FeBr2, sheet by WC -> DOS within ~0.2 eV of EF 0.959 states/eV per atom, electron spin polarization in an energy window around EF -100 %, maximum spin magnetic moment on a single atom 3.486 μ_B
Pd5InAs (No. 123) by PBE -> DOS within ~0.2 eV of EF 0.158 states/eV per atom
AuIn4 (No. 12), +1% biaxial strain in the (100) plane by PBEsol -> DOS within ~0.2 eV of EF 0.400 states/eV per atom, E_strain 1.063 meV atom⁻¹, mean in-plane stress σ∥ (positive = tensile) 0.832 GPa
TaWGeSi3 (No. 38) by LDA -> DOS within ~0.2 eV of EF 0.248 states/eV per atom
NiPt (No. 166), -1.2% uniaxial strain along [0001] by LDA -> DOS within ~0.2 eV of EF 1.633 states/eV per atom, mean Fermi speed 3.169 10⁵ m/s, electron spin polarization in an energy window around EF -51.44 %, maximum spin magnetic moment on a single atom 0.686 μ_B [measured: unstrained Ni0.5Pt0.5 (alloy, Fm-3m): ordered moment = 0.28 μB (for Ni, magnetic diffuse neutron scattering)]
Sr2ZrNbO6 (P4/mmm) by LDA -> DOS within ~0.2 eV of EF 0.207 states/eV per atom
NbMoN2 (No. 194) by PBE -> DOS within ~0.2 eV of EF 0.334 states/eV per atom
B2 RuGa by r2SCAN -> DOS within ~0.2 eV of EF 0.855 states/eV per atom, mean Fermi speed 4.965 10⁵ m/s, shear modulus (VRH average) 99.86 GPa, E_Hill 260.8 GPa, elastic stiffness c11 322.4 GPa, elastic stiffness c12 174.3 GPa
Ga3B2P3Sb2 (No. 160), at 4 GPa by r2SCAN (remark: doubtful: the k-mesh, or the interpolation on it, may be too coarse) -> DOS within ~0.2 eV of EF 0.103 states/eV per atom
ZrMoCN (P3m1) by rev-vdW-DF2 -> DOS within ~0.2 eV of EF 0.726 states/eV per atom, mean Fermi speed 3.100 10⁵ m/s
Ti3WSi4 (No. 47) by r²SCAN+rVV10 -> DOS within ~0.2 eV of EF 0.524 states/eV per atom
BiSb (No. 194) by MS2 -> DOS within ~0.2 eV of EF 0.454 states/eV per atom, mean Fermi speed 7.604 10⁵ m/s, E − E(P2/m) 63.50 meV atom⁻¹
AgSn (No. 156) by PBEsol (remark: doubtful) -> DOS within ~0.2 eV of EF 0.443 states/eV per atom, mean Fermi speed 8.429 10⁵ m/s
Ta3Al5 (No. 47), -1.2% biaxial strain in the (010) plane by BLYP -> DOS within ~0.2 eV of EF 0.520 states/eV per atom
hexagonal Ni2In (P63/mmc) by revPBE (remark: doubtful) -> DOS within ~0.2 eV of EF 0.615 states/eV per atom
AuCuSn2 (No. 44), -1.5% biaxial strain in the (100) plane by PBE (remark: doubtful: the k-mesh, or the interpolation on it, may be too coarse) -> DOS within ~0.2 eV of EF 0.342 states/eV per atom
Cs (No. 229) by PBE+D4 -> DOS within ~0.2 eV of EF 1.253 states/eV per atom, mean Fermi speed 5.611 10⁵ m/s
Cu4S2TeSe (No. 187) by AM05 -> DOS within ~0.2 eV of EF 0.687 states/eV per atom
Ti3CN2 (No. 71), -2.4% biaxial strain in the (010) plane by WC -> DOS within ~0.2 eV of EF 0.345 states/eV per atom
Ag3As (No. 194) by AM05 -> DOS within ~0.2 eV of EF 0.228 states/eV per atom
VPtTe4 (No. 10), +1.2% biaxial strain in the (001) plane by PBEsol -> DOS within ~0.2 eV of EF 0.633 states/eV per atom, electron spin polarization in an energy window around EF 49.77 %, maximum spin magnetic moment on a single atom 1.590 μ_B, E_strain 1.378 meV atom⁻¹, mean in-plane stress σ∥ (positive = tensile) 0.597 GPa
HfMoN2 (No. 44), -1% uniaxial strain along [100] by PBE -> DOS within ~0.2 eV of EF 0.364 states/eV per atom, E_strain 1.500 meV atom⁻¹, uniaxial stress (tension positive) -4.044 GPa
NbTi3C4 (Pmmm), +1.2% biaxial strain in the (001) plane by PBEsol (remark: doubtful: the k-mesh, or the interpolation on it, may be too coarse) -> DOS within ~0.2 eV of EF 0.250 states/eV per atom
La2AgInSb4 (P-4m2) by LAK -> DOS within ~0.2 eV of EF 0.321 states/eV per atom